Simulation summary

Compound	Space group	System	observed	Functional	Remark	Result
Nb1 S1 Se1	-	atomically thin sheet	-	LDA	doubtful	WF 6.0 eV
cuprite (Cu2O)	-	-	C11 121 GPa, C12 108.6 GPa (cuprite, 293 K), C44 12.1 GPa (pulse-echo)	PBE	-	C11 107.6 GPa; C12 103.8 GPa; C44 -0.23 GPa
CdZnSSe	P3m1	-	Cd0.5Zn0.5S0.5Se0.5 (wurtzite, P63mc): band gap 2.43 eV (film, 300 K, optical transmission)	HSE06@PBE	-	calculated minimum direct band gap 1.671 eV
Nb3TaO8	C222	at 16 GPa	-	r2SCAN	doubtful: the average over energy may be far from the value at the Fermi level itself, and can even change the other way	DOS within ~0.4 eV of E_F 0.157 states/eV per atom
ordered Ta1.5Nb0.5O5	Pmm2, #25	under uniaxial strain of +4.5% in the [001] direction, other dimensions fixed	-	r2SCAN	-	mean NN distance 1.923 Å; d_min(Ta–first shell) 1.922 Å; longest Ta–neighbour distance in the first coordination sphere 2.586 Å
Cd1 Hg1 Te3 Zn1	P3m1, #156	-3.6% (0001) biaxial strain, out-of-plane dimension fixed	-	PET-MAD-S 1.6 (machine-learned potential)	-	lowest zone-centre optic mode frequency (negative when imaginary) 19.19 1/cm
Co7 Ge6 Ti4	Im-3m, #229	-	-	PW91	doubtful: it includes the strain energy of another functional's geometry	heat of formation -0.5 eV per atom
S2 Se2 Te1 Zn5	R3m, #160	(10-10) in-plane biaxial strain of +0.8%	-	Stillinger-Weber (force field)	-	strain energy 1.249 meV/atom; avg. in-plane stress (+ = tension) 1.080 GPa
Ge2ZrTiO6	P4/mmm	at 4 GPa	-	SevenNet-0 (machine-learned potential)	-	volume 13 Å³/atom
tausonite (SrTiO3)	-	+2.25% [110]/[001] shear strain	-	PBE	-	lowest zone-centre optic mode frequency (negative when imaginary) -149.6 1/cm
Na3 Se4 Sr1 Y1	P-43m, #215	-	-	r2SCAN	-	heat of formation -1.5 eV per atom
As1 Hg1 Pt1	P4/nmm, #129	external pressure of 1.5 GPa	-	MACE-MPA-0 (machine-learned potential)	-	volume 19 Å³/atom
Cr1 N2 Zr1	P-6m2, #187	-	-	PET-OMat-S (machine-learned potential)	-	volume 10 Å³/atom
Ruddlesden-Popper Ba2PbO4	I4/mmm, #139	external pressure of 20 GPa	Ba2PbO4 (I4/mmm) at ambient pressure: volume 17.44 Å³/atom (diffraction)	vdW-DF-C09	-	volume 15 Å³/atom
Na2SO4-V	-	(001) in-plane biaxial strain of -1.5%	-	HSE06@PBE	-	calculated energy band gap 7.3 eV
Mg2GeSiO6	R3	-	-	rigid-ion Morse (force field)	without LO-TO splitting	ω_max(Γ) 892 1/cm
WCoIr	Imma	-	-	SevenNet-l3i5 (machine-learned potential)	-	volume 14 Å³/atom
Ba3 O6 W1	R-3, #148	(0001) in-plane biaxial strain of +0.8%	-	r2SCAN	-	ε_⊥ (normal to the (0001) plane) -1.011 %
Cr3Nb2WN6	Cmmm	-	-	PBEsol	-	DOS within ~0.4 eV of E_F 0.522 states/eV per atom; degree of spin polarisation around E_F 2.45 %; maximum local spin moment 2.366 μ_B
spinel Sn3N4	Fd-3m	at 9 GPa	-	PBEsol	doubtful	directionally averaged hole effective mass (harmonic mean) 0.809 m_0
Ag2Ni3Sn2	C2/m	-	-	PBE	-	d_min(Ag–first shell) 2.657 Å; longest Ag–neighbour distance in the first coordination sphere 2.877 Å
Br6 Cs2 Ge1 Pb1	Fm-3m, #225	lattice parameters set to Cs2PbGeCl6 values	-	WC	-	calculated energy band gap 0.1 eV
S1 Se1 Te6 Zr4	Pm, #6	-	-	rev-vdW-DF2	-	D_calc 6.123 g/cm^3; mean NN distance 2.770 Å; lattice constant a 6.618 Å; b lattice parameter 3.834 Å; unit-cell parameter c 13.27 Å; β (conventional cell) 90.17 degrees
O6 Ru1 Sn1 Sr2	P4/mbm, #127	-	-	HSE06	-	maximum local spin moment 1.460 μ_B
O4 Sn1 Sr2	I4/mmm, #139	lattice parameters set to Sr2TiO4 values	-	PBEsol	-	lowest zone-centre optic mode frequency (negative when imaginary) 119.5 1/cm; one-third of the trace of the high-frequency dielectric tensor 3.904; orientationally averaged refractive index in the long-wavelength limit 1.976; Δn (n_e − n_o) 0.040
Al1 As2 Ga2 Sb1	I-4m2, #119	-	-	PBE+D4	-	calculated energy band gap 0.3 eV
Zn4S3Se	Pm	+1.5% uniaxial strain along [001]	-	mBJ	-	directionally averaged hole effective mass (harmonic mean) 0.586 m_0
Ge4 Ni1 Pt2 Zr1	Pm, #6	under uniaxial strain of -1% in the [010] direction	-	PBEsol	-	longest Pt–neighbour distance in the first coordination sphere 3.070 Å; mean transverse strain ε_trans 0.373 %
Co1 Cu1	P3m1, #156	(0001) in-plane biaxial strain of +0.75%	-	PBE	-	volume 12 Å³/atom
Ca2 F6 Sr1	I4/mmm, #139	(001) in-plane biaxial strain of -2%	-	PBE	without LO-TO splitting	ω_max(Γ) 403 1/cm
Br1 S1 Sb1	Pnma, #62	lattice parameters set to SbSI values	-	rev-vdW-DF2	-	effective mass of electrons 0.42 m_0
B2 CoFe	-	-	ordered moment 3 μB (CuZn type, for Fe, ordered state)	RPBE	-	DOS within ~0.2 eV of E_F 0.601 states/eV per atom; avg. Fermi velocity v_F 3.903 10⁵ m/s; degree of spin polarisation around E_F -50.00 %; maximum local spin moment 2.885 μ_B